Computed values

HSE06 gives Co2Ni2Cu3 (Imm2) (P = 16 GPa) a net magnetization of 0.7 μB per atom.
r2SCAN gives TaFePt2 (I4/mmm) (up-up-down magnetic order) a net magnetization of 0.2 μB per atom.
vdW-DF-C09 predicts that Cu2MnHfS4 (I-42m) (biaxially strained by +2% in the (010) plane) has a net magnetization of 0.0 μB per atom.
r2SCAN predicts that CoRh6Ni (I4/mmm) (remark: doubtful) has a net magnetization of 0.3 μB per atom.
rev-vdW-DF2 gives VSe2 (P6_3mc) (at the lattice parameters of TaSe2) a net magnetization of 0.3 μB per atom.
When unstrained TaCo2Al (Fm-3m) is measured, the saturation moment per atom is 0.375 μB. MVS predicts that TaCo2Al (Fm-3m) (biaxially strained by -0.5% in the (001) plane) has a net magnetization of 0.5 μB per atom.
N12 gives Au5Co (Cmmm) (spins ferromagnetic) a net magnetization of 0.3 μB per atom.
r2SCAN predicts that TiWCo9Cu (R3m) (+0.75% uniaxial strain along [1-100]) (remark: doubtful) has a net magnetization of 0.9 μB per atom.
HSE06 predicts that PtNi2CuCo4 (P4mm) (remark: doubtful: the cell isn't fully relaxed) has a net magnetization of 1.3 μB per atom.
r2SCAN predicts that Co2Ni2GeSi (P4/mmm) (on the lattice of Ni2Pd2GeSi) has a net magnetization of 0.2 μB per atom.
PBEsol predicts that CoFe3PtNi (Pm) has a net magnetization of 1.8 μB per atom.
r2SCAN gives Mn2IrCo2PdGa2 (P-4m2) (P = 8 GPa) a net magnetization of 1.2 μB per atom.
When unstrained MnAlGe (Cu2Sb type, P4/nmm) is measured, the saturation moment per atom is 0.567 μB (spontaneous moment). rev-vdW-DF2+SOC gives Cu2Sb-type MnAlGe (P4/nmm) (-1% uniaxial strain along [100]) a net magnetization of 0.6 μB per atom.
MS1 predicts that CePt2Zn3 (P6/mmm) has a net magnetization of 0.2 μB per atom.
PBE0 predicts that Mn3FeGe2F12 (C2) has a net magnetization of 1.1 μB per atom.
PBEsol gives Mn2FePd9 (P-3m1) (at the lattice parameters of Mn2FeNi9) a net magnetization of 1.0 μB per atom.
HSE06 predicts that NbMo2CrN2 (P4mm) (biaxially strained by +3% in the (001) plane) (remark: doubtful) has a net magnetization of 0.4 μB per atom.
PBEsol predicts that YCu2O4 (I4_1/a) (biaxially strained by -1.5% in the (001) plane) has a net magnetization of 0.1 μB per atom.
PBEsol gives CuCoP2O7 (C2) (P = 8 GPa) (remark: doubtful) a net magnetization of 0.4 μB per atom.
r2SCAN gives double perovskite Cs2KTbCl6 a net magnetization of 0.6 μB per atom.
When PdFe (alloy, Fm-3m) is measured, the saturation moment per atom is 1.685 μB (magnetic induction). PBEsol gives PdFe (Pm-3m) (remark: not the ground state) a net magnetization of 1.7 μB per atom.
PBEsol gives B20 CrGe (P213) (+0.75% uniaxial strain along [111]) a net magnetization of 0.4 μB per atom.
Experiment gives unstrained TlNiF3 (6H, P63/mmc) a saturation moment per atom of 0.084 μB (77 K). r2SCAN predicts that cubic perovskite TlNiF3 (Pm-3m) (+1% biaxial strain in the (110) plane) has a net magnetization of 0.0 μB per atom.
LDA gives CrPt2Ag (P4/mmm) a net magnetization of 0.0 μB per atom.
In the lab, MnB2 (P6/mmm) shows a saturation moment per atom of 0.0833 μB (AlB2 type, bulk magnetic measurements). SCAN gives AlB2-type MnB2 (P6/mmm) (remark: not the ground state) a net magnetization of 0.9 μB per atom.
WC gives Co3Ni4 (R3) a net magnetization of 1.1 μB per atom.
When unstrained FeCo2Ge (full-Heusler, Fm-3m) is measured, the saturation moment per atom is 1.385 μB. PBEsol gives Heusler FeCo2Ge (Fm-3m) (biaxially strained by -2% in the (110) plane) a net magnetization of 1.3 μB per atom.
PBEsol predicts that Mn4Fe8CoNi (C2) (remark: doubtful) has a net magnetization of 0.4 μB per atom.
LDA predicts that RbMnP (P4/nmm) has a net magnetization of 0.0 μB per atom.
Experiment gives CoPt (P4/mmm) a net moment of 1.2 μB/atom. AM05 predicts that L10 CoPt (P4/mmm) (parallel spins) has a net magnetization of 1.1 μB per atom.
r2SCAN predicts that CaMn2Bi2 (P-3m1) (remark: not the ground state) has a net magnetization of 2.0 μB per atom.
r2SCAN predicts that ZrTa2TiO8 (P2/m) (P = 7.5 GPa) has a net magnetization of 0.2 μB per atom.